{"formula": "AlBAsSb", "sg": "R3m", "xc": "DFT-PBE", "V/N [Å3/atom]": 21.2}
{"formula": "Bi2GaAlSb4", "sg": "I-42m", "xc": "DFT (LDA)", "V/N [Å3/atom]": 34.3}
{"formula": "TaMoC2", "sg": "P-6m2", "xc": "DFT (r2SCAN)", "V/N [Å3/atom]": 10.9}
{"formula": "w-BN", "sg": "P63mc", "xc": "MACE-MPA-0 (machine-learned potential)", "V/N [Å3/atom]": 5.9, "experiment": "BN (F-43m): volume = 5.91 Å³/atom (diffraction)"}
{"formula": "FePtNi2", "sg": "P-6m2", "xc": "DFT-PBE", "V/N [Å3/atom]": 12.6}
{"formula": "Al3GaPAs3", "sg": "Pm", "xc": "DFT-PBE", "V/N [Å3/atom]": 23.2}
{"formula": "ScGe", "sg": "Cmcm", "xc": "PET-OMat-S (machine-learned potential)", "V/N [Å3/atom]": 19.3}
{"formula": "titanium trisulfide", "sg": "P2_1/m", "xc": "r²SCAN+D3(BJ)", "V/N [Å3/atom]": 18.4, "experiment": "volume = 18.12 Å³/atom (293 K, diffraction)"}
{"formula": "NaLiTiCoO4", "sg": "Cm", "xc": "DFT-PBE", "V/N [Å3/atom]": 10.2}
{"formula": "TiTaO4", "sg": "I41md", "xc": "DFT-PBE", "V/N [Å3/atom]": 11.5}
{"formula": "Al3In2As3Sb2", "sg": "Cm", "xc": "PET-MAD-S 1.6 (machine-learned potential)", "V/N [Å3/atom]": 27.6}
{"formula": "In5GaAl2N8", "sg": "Pm", "xc": "MACE-MPA-0 (machine-learned potential)", "V/N [Å3/atom]": 14.0}
{"formula": "α-germanium monosulfide", "xc": "DFT (LDA)", "V/N [Å3/atom]": 19.0, "experiment": "volume = 20.48 Å³/atom (diffraction)"}
{"formula": "Cu2MnSn", "sg": "Cmcm", "xc": "MACE-MPA-0 (machine-learned potential)", "V/N [Å3/atom]": 15.1, "experiment": "Cu2MnSn (Fm-3m): volume = 14.72 Å³/atom (diffraction)"}
{"formula": "Co2ZnGe", "sg": "Fm-3m", "xc": "DFT-PBEsol", "V/N [Å3/atom]": 11.4}
{"formula": "orthorhombic silicon diphosphide", "sg": "Pbam", "xc": "PBE+D3(BJ)", "V/N [Å3/atom]": 18.9, "experiment": "SiP2 (Pa-3): volume = 15.28 Å³/atom (diffraction)"}
{"formula": "HgZnTe2", "sg": "R3m", "xc": "DFT (r2SCAN)", "V/N [Å3/atom]": 31.9}
{"formula": "rocksalt yttrium monophosphide", "sg": "Fm-3m", "xc": "PET-OMat-S (machine-learned potential)", "V/N [Å3/atom]": 22.8, "experiment": "volume = 22.57 Å³/atom (diffraction)"}
{"formula": "GeSi2O6", "sg": "C222", "xc": "SevenNet-0 (machine-learned potential)", "V/N [Å3/atom]": 14.9}
{"formula": "Fe2Te3Se", "sg": "Pm", "xc": "PET-OMat-S (machine-learned potential)", "V/N [Å3/atom]": 20.1}
{"formula": "InAlAsP", "sg": "Pmn21", "xc": "DFT-PBE", "V/N [Å3/atom]": 24.8}
{"formula": "cuprous sulfide", "sg": "P4_32_12", "xc": "PET-OMAD-S (machine-learned potential)", "V/N [Å3/atom]": 14.1, "experiment": "volume = 15.02 Å³/atom (diffraction)"}
{"formula": "InAl4GaN6", "sg": "Pm", "xc": "TPSS", "V/N [Å3/atom]": 11.5}
{"formula": "Si3GeC2O4", "sg": "C2", "xc": "PBE+D3(BJ)", "V/N [Å3/atom]": 11.1}
{"formula": "TaNb", "sg": "Cmmm", "xc": "DFT-PBEsol", "V/N [Å3/atom]": 17.6}
{"formula": "cubic calcium titanium oxide", "xc": "AM05+U", "V/N [Å3/atom]": 11.6, "experiment": "CaTiO3 (Pnma): volume = 11.18 Å³/atom (298 K, diffraction)"}
{"formula": "Hg4Te3Se", "sg": "P-43m", "xc": "DFT-PBEsol", "V/N [Å3/atom]": 33.1}
{"formula": "Al4GaAsSb4", "sg": "Cm", "xc": "PET-OMAD-S (machine-learned potential)", "V/N [Å3/atom]": 27.7}
{"formula": "HfTaRe", "sg": "Imma", "xc": "DFT-PBE", "V/N [Å3/atom]": 18.7}
{"formula": "ZrTiSi2", "sg": "P2_1/m", "xc": "PET-MAD-S 1.6 (machine-learned potential)", "V/N [Å3/atom]": 16.3}
{"formula": "Cd6Se5S", "sg": "P31m", "xc": "PBEsol+D3", "V/N [Å3/atom]": 27.0}
{"formula": "Li4Ga4SiGe3", "sg": "P-43m", "xc": "PET-OMat-S (machine-learned potential)", "V/N [Å3/atom]": 17.7}